| compound | space group | case | method | remark | result | lab value |
|---|---|---|---|---|---|---|
| orthorhombic Cs2AgTaS4 | #70 | +1% uniaxial strain along [001] | DFT (PBEsol) | - | longest distance from Ta to its first shell of neighbours 2.289 Å; mean transverse strain -0.212 % | - |
| rhombohedral Sc2Y2AlN5 | #160 | on the lattice of Sc2In2AlN5 | DFT (PBEsol) | - | density of states within about 0.2 eV of the Fermi level 0.019 states/eV per atom | - |
| tetragonal HfTaC2 | #115 | +2% biaxial strain in the (100) plane, other dimensions held | PET-OMat-S (machine-learned potential) | - | energy relative to the unstrained cell 15.13 meV/atom; mean in-plane stress, positive in tension 7.807 GPa | - |
| Pb5Si6 | C2/c | at 6 GPa | DFT (PBEsol) | - | volume 21 Å³/atom | - |
| NaHg4As3 | P4/mmm | - | DFT (PBE) | - | volume 25 Å³/atom | - |
| monoclinic ordered Hf0.5Zr0.5O2 | #7 | +0.5% biaxial strain in the (010) plane | r2SCAN meta-GGA | without LO-TO splitting | top optical phonon 759 cm-1 | - |
| monoclinic CdMnSeTe | #8 | -1.5% biaxial strain in the (001) plane | DFT (PBEsol) | - | largest spin moment on one atom 4.301 μB; energy relative to the unstrained cell 2.829 meV/atom; mean in-plane stress, positive in tension -1.013 GPa | - |
| hexagonal LiZnC12 | #191 | on the lattice of LiMgC12 | PET-MAD-S 1.6 (machine-learned potential) | - | elastic constant C11 686.2 GPa; elastic constant C12 48.99 GPa; elastic constant C13 200.5 GPa; elastic constant C33 -172.6 GPa; elastic constant C44 21.49 GPa | - |
| orthorhombic PtPdSi2 | #31 | -4.5% uniaxial strain along [100], other dimensions held | r2SCAN meta-GGA | - | density of states within about 0.2 eV of the Fermi level 0.258 states/eV per atom; uniaxial stress, positive in tension -11.05 GPa | - |
| trigonal ordered AlAs0.5Sb0.5 | #156 | +4.5% uniaxial strain along [1-100] | PET-OMat-S (machine-learned potential) | - | energy relative to the unstrained cell 14.00 meV/atom; uniaxial stress, positive in tension 3.655 GPa | - |
| wurtzite indium monoarsenide | #186 | - | SevenNet-0 (machine-learned potential) | - | volume 30 Å³/atom | InAs (F-43m): volume 27.79 Å³/atom (diffraction) |
| monoclinic Pt3PdGe2Si2 | #6 | at 2 GPa | PET-OMat-S (machine-learned potential) | - | volume 16 Å³/atom | - |
| tetragonal La2ScAlS6 | #123 | - | r2SCAN meta-GGA | - | density 4.143 g/cm³; mean distance to the nearest neighbour 2.540 Å; lattice constant a 4.799 Å; lattice constant c 9.438 Å; mean distance from the S site to its first shell of neighbours 2.370 Å | - |
| orthorhombic Si2ZrTiO8 | #25 | - | MACE-MPA-0 (machine-learned potential) | - | volume 12 Å³/atom | - |
| hexagonal Fe2Cu2InAl | #187 | at 10 GPa | revTPSS | - | density of states at the Fermi level 0.966 states/eV per atom; spin polarisation near the Fermi level -66.34 %; largest spin moment on one atom 2.322 μB | - |
| rhombohedral HoCr12B6 | #166 | - | DFT (PBE) | - | volume 11 Å³/atom | - |
| zinc-blende aluminum monophosphide | #216 | +2.4% biaxial strain in the (110) plane | SevenNet-l3i5+D3(BJ) (machine-learned potential) | - | volume 21 Å³/atom | - |
| hexagonal CaMgCuS3 | #189 | - | PET-MAD-S 1.6 (machine-learned potential) | - | energy of formation -1.2 eV/atom | - |
| FeCoPd2 | Fm-3m | - | BLYP | - | volume 15 Å³/atom | - |
| Ti4SSeTe6 | - | 2D sheet | PBE+D3(BJ) | - | work function 4.8 eV | - |
| CuPt-ordered GaP0.5As0.5 | - | - | HSE06+D3(BJ) | - | computed band gap 1.9 eV | GaP0.5As0.5 (alloy, F-43m): band gap 2.05 eV |
| trigonal Nb2Mo2S7Se | #156 | - | PBE+D3(BJ) | - | density of states within about 0.4 eV of the Fermi level 0.368 states/eV per atom | - |
| monoclinic CdIn2Se2Te2 | #5 | +1.5% uniaxial strain along [100] | DFT-LDA | - | volume 31 Å³/atom | - |
| orthorhombic NbVO4 | #65 | +1.5% biaxial strain in the (001) plane | DFT (PBEsol) | not the ground state; doubtful | density of states within about 0.4 eV of the Fermi level 0.675 states/eV per atom | - |